Simulation summary

With HSE06, we obtain for Zn substituting for Ag in chalcopyrite AgAlSe2 (space group I-42d) (1 in 10) a theoretical widest gap near the Fermi level of 2.082 eV and a theoretical gap between filled and empty levels of 0.000 eV. Experiment gives undoped AgAlSe2 (I-42d) a band gap of 2.55 eV.

Calculations on a neutral selenium vacancy defect (site 2 of 4) in MgPbSn4Se6 (space group P2/m) (24-site supercell) with rSCAN yield a theoretical widest gap near the Fermi level of 0.335 eV and a theoretical gap between filled and empty levels of 0.335 eV.

Calculations on thallium replacing indium in weberite-type MgAg2InF7 (sublattice concentration 1/4) with HSE06 yield a theoretical widest gap near the Fermi level of 2.917 eV and a theoretical gap between filled and empty levels of 2.917 eV.

Calculations on a neutral antimony vacancy defect (next to 1 Se and 5 Te) in Sb2SeTe2 (space group P-1) (30-site supercell) with HSE06+D3(BJ) yield a theoretical widest gap near the Fermi level of 0.487 eV and a theoretical gap between filled and empty levels of 0.000 eV. Measurements on undoped Sb2SeTe2 (alloy, R-3m) find a band gap of 0.42 eV (98 K, FTIR).

With mBJ, we obtain for chlorine replacing tellurium (site 3 of 3) in magnesium telluride (space group R3m) (sublattice concentration 1/12) (remark: doubtful: the moment doesn't fit the electron count, so bands are partly filled on this k-mesh) a theoretical widest gap near the Fermi level of 2.657 eV and a theoretical gap between filled and empty levels of 0.000 eV. Experiment gives undoped MgTe (zincblende, F-43m) a band gap of 3.4 eV (direct, low temperature).

Calculations on SrAl2As2 (space group P63/mmc) with HSE06 yield a theoretical widest gap near the Fermi level of 0.673 eV and a theoretical gap between filled and empty levels of 0.673 eV.

With r2SCANh, we obtain for a neutral nitrogen-on-phosphorus antisite in ordered Ga1.5Al1.5N2P (space group P-4m2) (48-site supercell) a theoretical widest gap near the Fermi level of 0.960 eV and a theoretical gap between filled and empty levels of 0.960 eV.

Calculations on BaIn2O4 (space group I41/amd) with DD-r2SCANH yield a theoretical widest gap near the Fermi level of 3.885 eV and a theoretical gap between filled and empty levels of 3.885 eV. Experiment gives BaIn2O4 (monoclinic, P21/c) a band gap of 2.8 eV (powder, diffuse reflectance).